Simulation summary

TaNi2Se2S in #11 was studied in r2SCAN+rVV10, where its ΔE_f equals -0.7 eV per atom.

Sb2AsSe2 in #12 was studied in r2SCAN+rVV10, where its ΔE_f equals 0.0 eV per atom.

Within r²SCAN, Li2CaGeSe4 in #121 is found to have a ΔE_f of -1.2 eV per atom.

Cd2Ga2Se5 in #160 was studied in r2SCAN+rVV10, where its ΔE_f equals -0.5 eV per atom.

LuIn8Ga16Al7O48 in #5 was studied in r2SCANh, where its ΔE_f equals -2.3 eV per atom.

Within r²SCAN, zinc-blende CdTe in F-43m is found to have a ΔE_f of -0.6 eV per atom. In the lab, it shows a formation enthalpy of -24.33 kcal/mol, or -0.5275 eV/atom (ZnS type, 298 K).

Within r²SCAN, K2CuP4O12 in #9 is found to have a ΔE_f of -2.2 eV per atom.

Mg2RhZn3 in #166 was studied in r²SCAN, where its ΔE_f equals -0.4 eV per atom.

Within r²SCAN, ThGa2 in #141 is found to have a ΔE_f of -0.7 eV per atom. When ThGa2 (I41/amd) is measured, the formation enthalpy is -165.3 kJ/mol, or -0.5711 eV/atom (298.15 K, high-temperature gallium solution calorimetry).

Within HSE06, Sr7CaBi16O48 in P-31m is found to have a ΔE_f of -1.3 eV per atom.

Cd32Be7AuTe40 in I-4 was studied in r2SCAN+rVV10, where its ΔE_f equals -0.5 eV per atom.

Within r²SCAN, Nb2Pt3 in #71 is found to have a ΔE_f of -0.7 eV per atom.

Li3Ba2TaN4 in C2/c was studied in r²SCAN, where its ΔE_f equals -1.0 eV per atom.

Within r2SCAN+rVV10, NaP in P212121 is found to have a ΔE_f of -0.5 eV per atom.

AuInO2 in #166 was studied in r²SCAN, where its ΔE_f equals -1.2 eV per atom.

Within r2SCAN+rVV10, La4Sb2Te in #122 is found to have a ΔE_f of -1.4 eV per atom.

Within r²SCAN, Nb9Mn2Ge8 in #62 is found to have a ΔE_f of -0.4 eV per atom.

Within r²SCAN, shandite-type Pd3Tl2S2 is found to have a ΔE_f of -0.4 eV per atom.

CaAl2Sb2O7 in #155 was studied in r²SCAN, where its ΔE_f equals -2.5 eV per atom.

ScSe2S in #63 was studied in optB86b-vdW, where its ΔE_f equals -1.2 eV per atom.

Within r²SCAN, Ca3V4O13 in C2/c is found to have a ΔE_f of -2.9 eV per atom.

Ti2ZnAl3 in #65 was studied in r²SCAN, where its ΔE_f equals -0.4 eV per atom.

Within r²SCAN, Ag2CdGeTe2Se2 in #5 is found to have a ΔE_f of -0.3 eV per atom.

Ce2FeO5 in #62 was studied in r²SCAN, where its ΔE_f equals -3.1 eV per atom.